crystal & symmetry & case & method & remark & result & experiment \\
\hline
KAcCl4 & P4/mmm & - & DD-RSH-CAM & - & calculated largest eigenvalue gap in the neighborhood of the Fermi level 7.814 eV; calculated energy of the lowest unoccupied state relative to the highest occupied state 7.814 eV & - \\
orthorhombic TiVCSi & #25 & point defect $\mathrm{C_{i}}^{×}$, 32-atom cell, from the pure elements & r²SCAN & - & E$_{form}$ 0.25 eV & - \\
InGa2Sn & P4/nmm & (101) surface, 12.3 Å film & HSE06 & - & work function φ 4.11 eV & - \\
orthorhombic SrAu$_{2}$Ga$_{2}$ & #67 & point defect $\mathrm{Hg_{Ga}}$ (5-fold site), 1 in 12 & PET-OMAD-S (machine-learned potential) & - & substitution energy E$_{sub}$ 0.55 eV & - \\
cubic ordered Sr$_{0.125}$Ca$_{0.875}$ & #225 & point defect $\mathrm{Na_{Sr}}$, 1 in 4 & r2SCAN+SOC & - & electronic density of states near the Fermi level (within about 0.4 eV) 1.082 states/eV per atom & - \\
HfPd2Ag & P4/mmm & (110) surface, 9.6 Å film & LDA & - & electronic density of states near the Fermi level (within about 0.2 eV) 0.428 states/eV per atom & - \\
(110) tetragonal Ti$_{4}$IrCu surface & #123 & 4.2 Å film & r2SCAN+SOC & - & calculated E$_{g}$ 0.00 eV & - \\
Mg6RhIn2 & P31m & Al substituting for In, 1 in 12 & HSE06 & doubtful & electronic density of states near the Fermi level (within about 0.4 eV) 0.322 states/eV per atom & - \\
monoclinic LaIn$_{2}$BiSe$_{4}$ & #10 & point defect $\mathrm{V_{In}}^{×}$ (site 2 of 2), 32-atom cell, from the pure elements & GGA-PBEsol & - & E$_{form}$ 0.42 eV & - \\
cubic HfPd$_{3}$ & #221 & point defect $\mathrm{Ti_{Hf}}$, 1 in 8 & MACE-MPA-0 (machine-learned potential) & - & substitution energy E$_{sub}$ 0.97 eV & - \\
hexagonal Ca$_{5}$Ir$_{3}$S$_{12}$ & #189 & - & SevenNet-l3i5 (machine-learned potential) & - & volume 21.0 Å³ per atom & - \\
monoclinic scandium orthovanadate (ScVO$_{4}$) & #13 & - & r2SCAN+rVV10 & - & volume 10.1 Å³ per atom & ScVO4 (I41/amd): volume 11.79 Å³/atom (296 K, diffraction) \\
Cd4ZnSe5 & R3m & (11-20) surface, 6.3 Å film & HSE06 & - & calculated E$_{g}$ 2.40 eV & - \\
trigonal Sr$_{2}$Ag$_{2}$PBi & #156 & - & HSE06 & doubtful: it includes the strain energy of another functional's geometry & formation enthalpy -0.70 eV/atom & - \\
orthorhombic Cs$_{2}$IrOCl$_{5}$ & #63 & point defect $\mathrm{N_{O}}$, 1 in 4 & LDA & doubtful: the moment doesn't fit the electron count, so bands are partly filled on this k-mesh & cell spin magnetic moment 6.827 Bohr magnetons; maximum site-projected spin moment 0.903 Bohr magnetons & - \\
tetragonal MgScIr$_{4}$Ga$_{2}$ & #123 & point defect $\mathrm{Sn_{Ga}}$ (site 2 of 2), 12.5% Sn & HSE06 & - & electronic density of states near the Fermi level (within about 0.4 eV) 0.128 states/eV per atom & - \\
monoclinic elemental silicon (Si) & #11 & (010) slab, 5.8 Å film, hydrogen-capped & GGA-PBEsol & - & conduction band minimum below the vacuum level 3.04 eV & - \\
hexagonal Y$_{2}$Pd$_{6}$Sb$_{3}$ & #189 & - & MACE-MPA-0 (machine-learned potential) & - & c$_{44}$ 24.48 GPa; Hill-averaged Poisson ratio 0.393; polycrystalline longitudinal sound velocity 3.409 km/s; aggregate shear-wave velocity V$_{S}$ 1.431 km/s; Debye characteristic temperature from elastic data 175.3 K & - \\
rhombohedral HfSeH$_{2}$ & #160 & point defect $\mathrm{Sb_{Se}}$, 1 in 16 & HSE06 & - & calculated largest eigenvalue gap in the neighborhood of the Fermi level 0.902 eV; calculated energy of the lowest unoccupied state relative to the highest occupied state 0.000 eV & - \\
monoclinic GaBP$_{2}$ & #6 & point defect $\mathrm{Ga_{B}}^{×}$ (site 1 of 3), 24-atom cell, from the pure elements & r²SCAN & - & E$_{form}$ -0.65 eV & - \\
monoclinic InBiS & #12 & ultrathin sheet, 3 layers & r2SCAN+D3(BJ) & - & calculated minimum direct band gap 1.018 eV & - \\
Al6GaInSb8 & Cm, #8 & - & LDA & doubtful: it includes the strain energy of another functional's geometry & formation enthalpy -0.13 eV/atom & - \\
monoclinic LiNbSO & #12 & - & SOGGA & doubtful: it includes the strain energy of another functional's geometry & formation enthalpy -1.78 eV/atom & - \\
Ti6Al7 & R-3m & neutral Al-on-Ti antisite (16-fold site), 52-atom cell & r²SCAN & - & average outward movement of the atoms coordinating the defect site 0.023 angstrom; largest host-atom relaxation distance 0.073 angstrom & - \\
orthorhombic CaMg$_{4}$Rh & #51 & - & optB86b-vdW & - & electronic density of states near the Fermi level (within about 0.4 eV) 0.542 states/eV per atom & - \\
trigonal CsHgTlCl$_{6}$ & #149 & - & GGA-PBEsol & - & lowest optical-branch frequency at the BZ center (negative for an imaginary mode) 32.06 cm⁻¹ & - \\
(110) tetragonal BaYPt$_{2}$ surface & #123 & 7.5 Å film & LDA & - & work function φ 2.95 eV & - \\
KBa3Ru2O9 & P-3m1 & P substituting for O (5-fold site), 1 in 18 & GGA-PBEsol & not the ground state; doubtful: the cell isn't fully relaxed & electronic density of states near the Fermi level (within about 0.4 eV) 0.492 states/eV per atom; spin polarization around the Fermi energy 8.54 %; cell spin magnetic moment 1.812 Bohr magnetons; maximum site-projected spin moment 1.165 Bohr magnetons & - \\
Hf2Pt3Pd & - & (110) film, about 7 Å thick, with Rh for the outermost Pd & HSE06 & - & electronic density of states near the Fermi level (within about 0.2 eV) 0.483 states/eV per atom & - \\
hexagonal NbAuSe$_{2}$ & #194 & - & PET-OMAD-S (machine-learned potential) & - & lowest optical-branch frequency at the BZ center (negative for an imaginary mode) 23.37 cm⁻¹ & - \\
(101) tetragonal La$_{3}$W$_{2}$N$_{6}$ surface & #139 & 7.8 Å film & r2SCAN+SOC & doubtful: it includes the strain energy of another functional's geometry & surface energy per unit area 1.35 J m-2 & - \\
cubic molybdenum(IV) oxide (MoO$_{2}$) & #225 & (111) slab, 8.5 Å film & r²SCAN & - & maximum site-projected spin moment 1.431 Bohr magnetons & - \\